Simulation summary

According to PBEsol, the (100) surface of PtNiGe (I-4m2) (9.7 Å film) has a vacuum work function of 4.96 eV.
According to PBEsol, an orthorhombic ordered W0.75Mo0.25(010) slab (#71) (4.5 Å thick layer) has a vacuum work function of 4.65 eV.
According to PBE, the (100) surface of MoWSi4 (P4/nmm) (8.1 Å film) has a vacuum work function of 4.89 eV.
At the PBE level, Cl replacing Te (ClTe) (site 1 of 3) in a sheet of BiSb3S3Te3 (1-in-6 replacement) (remark: doubtful) shows a vacuum work function of 4.10 eV.
In the lab, C (graphene, P63/mmc) shows a work function of 4.34 eV (monolayer, film). According to LDA, a nanosheet of rhombohedral C (#166) (4-layer-thick film) (remark: doubtful) has a vacuum work function of 4.52 eV.
At the r2SCAN+D4 level, a tetragonal ordered CdS0.5Se0.5(100) slab (#129) (10.0 Å thick layer) shows a vacuum work function of 4.67 eV.
In experiments on TaN (phase not stated), the work function is 4.3 eV (film, approximate, gate metal). At the PBEsol level, a hexagonal TaN(10-10) slab (#194) (5.0 Å thick layer) shows a vacuum work function of 4.54 eV.
According to RPBE, a tetragonal AlFeMo(100) slab (#107) (4.2 Å thick layer) (remark: doubtful) has a vacuum work function of 3.95 eV.
At the AM05 level, a film, in (110) orientation, of NiPtCoMn (film thickness ~8 Å, plane indexed on the ordered lattice, Cu replacing the outermost Mn atoms) shows a vacuum work function of 4.90 eV.
At the PBEsol level, a marcasite FeTe2(001) slab (3.8 Å thick layer) shows a vacuum work function of 4.55 eV.
According to PBE, a monoclinic ordered Ga0.5Al0.5Sb(010) slab (#8) (11.2 Å thick layer) has a vacuum work function of 4.27 eV.
According to r2SCAN, a film, in (0001) orientation, of NbSi2 (≈9-Å-thick layer) has a vacuum work function of 3.98 eV.
According to PBE, a B2 RuSi(110) slab (6.2 Å thick layer) has a vacuum work function of 4.86 eV.
At the r2SCAN level, the (11-20) surface of Ru4Co3 (R-3m) (6.5 Å film) (remark: doubtful) shows a vacuum work function of 4.51 eV.
At the LDA level, a tetragonal InCr2(110) slab (#139) (8.5 Å thick layer) shows a vacuum work function of 4.87 eV.
According to PBE, an orthorhombic SnCu3(100) slab (#59) (8.7 Å thick layer) has a vacuum work function of 4.56 eV.